Calculated properties

rock-salt CdO | BEEF-vdW | enthalpy of formation -1.1 eV/atom; vs observed: formation enthalpy = -258.4 kJ/mol, or -1.339 eV/atom (298 K, Kubaschewski thermochemical tables)
spinel FeCr2O4 | r²SCAN0 | enthalpy of formation -2.4 eV/atom; vs observed: formation enthalpy = -1460 kJ/mol (chromite, 298.15 K)
cubic EuTiO3 | r²SCANh | enthalpy of formation -3.5 eV/atom
black orthorhombic CsPbI3 | vdW-DF2 | enthalpy of formation -1.1 eV/atom; vs observed: formation enthalpy = -538.9 kJ/mol (solution calorimetry in DMSO)